* Ge₄Se₃Te, Ga-for-Ge substitution (next to 2 Se and 1 Te) in a sheet, site fraction 1/16: DFT (LDA) (remark: doubtful) vacuum work function 4.6 eV
* Pb₄Pt (#125), (1 0 1) facet, 4.4-Å-thick slab: DFT-PBEsol vacuum work function 3.9 eV
* B2 AlIr (#221), (1 1 0) facet, 12.7-Å-thick slab: DFT-PBEsol vacuum work function 5.1 eV
* CdS₄Zn₃ (#38), (0 1 0) facet, 4.7-Å-thick slab: DFT (LDA) vacuum work function 5.2 eV
* MoSTe, Sb-for-Te substitution in a sheet, Sb doping level: 8.33%: DFT-PBE (remark: doubtful) vacuum work function 5.7 eV
* MoW (#65), (1 0 0) facet, 11.0-Å-thick slab: DFT-PBE vacuum work function 4.0 eV
* hexagonal Ni₃Sn, (0001) facet, 6.3-Å-thick slab: DFT-PBEsol vacuum work function 4.8 eV
* CSi2 (C2/m), (010) surface, 6.5 Å film: DFT-PBE vacuum work function 4.6 eV
* N₂NbTa (#187), (112̄0) facet, 4.5-Å-thick slab: DFT-PBE vacuum work function 4.1 eV
* InAlNSb (P3m1), (11-20) surface, 9.7 Å film: DFT-PBEsol vacuum work function 4.4 eV
* TiGeSi (C2/c), (001) surface, 10.8 Å film: DFT-PBEsol vacuum work function 4.0 eV
* NbAlMo (P3m1), (11-20) surface, 4.5 Å film: r2SCAN+SOC vacuum work function 4.4 eV
* Td-tungsten telluride, two-dimensional structure, 1 monolayer: PBE+D3(BJ) vacuum work function 4.3 eV [measured: WTe2 (Pmn21): work function = 4.9 eV ((001) face, laser ARPES)]
* CoFe (#65), (0 1 0) facet, 4.0-Å-thick slab: DFT-PBEsol vacuum work function 5.0 eV
* TiAl4 (R-3m), (11-20) surface, 7.3 Å film: DFT-r2SCAN vacuum work function 3.8 eV
* C16 NiZr₂, (1 0 1) facet, 8.2-Å-thick slab: DFT-r2SCAN vacuum work function 3.5 eV
* HfTiN2 (P4/mmm), (110) surface, 8.8 Å film: DFT-PBE vacuum work function 2.2 eV
* hexagonal nickel monotelluride, (101̄0) facet, 6.9-Å-thick slab: WC vacuum work function 4.5 eV
* carbon (C), P substitutional in a sheet, P doping level: 2.08%: DFT-PBE (remark: doubtful) vacuum work function 4.2 eV
* CrB-type nickel monoboride, (0 0 1) facet, 10.4-Å-thick slab: DFT-PBEsol vacuum work function 5.3 eV
* CoNiPd (#107), (1 1 0) facet, 3.7-Å-thick slab: DFT-PBE vacuum work function 4.6 eV
* VMo4 (Fmmm), (010) surface, 8.9 Å film: vdW-DF-cx vacuum work function 4.4 eV
* CoO₂Pd delafossite, (112̄0) facet, 8.6-Å-thick slab: DFT-PBE vacuum work function 4.7 eV [measured: CoO2Pd (R-3m): work function = 7.8 eV (single crystal, (0001) face, scanning tunnelling microscopy)]
* L10 PdPt, (1 0 1) facet, 11.2-Å-thick slab: DFT-PBE vacuum work function 5.4 eV
* HfSi₂Zr, film, in (100) orientation,, thickness: approx. 11 Å, indexing: ordered cell, substitution: Ti for outermost Zr: DFT-PBE vacuum work function 4.0 eV
* copper(I) antimonide (Cu₃Sb), film, in (100) orientation,, thickness ≈ 9 Å, Ag substituted for the outermost Cu: DFT-r2SCAN vacuum work function 4.4 eV
* L12 AgAu₃, (1 1 1) facet, 7.0-Å-thick slab: DFT-PBEsol vacuum work function 5.2 eV
* C54-titanium disilicide, (0 1 0) facet, 6.2-Å-thick slab: PW91 vacuum work function 4.7 eV [measured: TiSi2 (Fddd): work function = 3.95 eV]
* Ge₂PtZr (#31), (0 1 0) facet, 18.6-Å-thick slab: DFT-PBEsol vacuum work function 3.8 eV
* AsPTa (#12), (1 0 0) facet, 4.0-Å-thick slab: DFT-PBE vacuum work function 5.1 eV
* InAuSb2 (P3m1), (11-20) surface, 4.3 Å film: DFT-PBEsol vacuum work function 4.8 eV
* HfSeTe (#156), two-dimensional structure, 1 monolayer: PBE+D3(BJ) vacuum work function 4.7 eV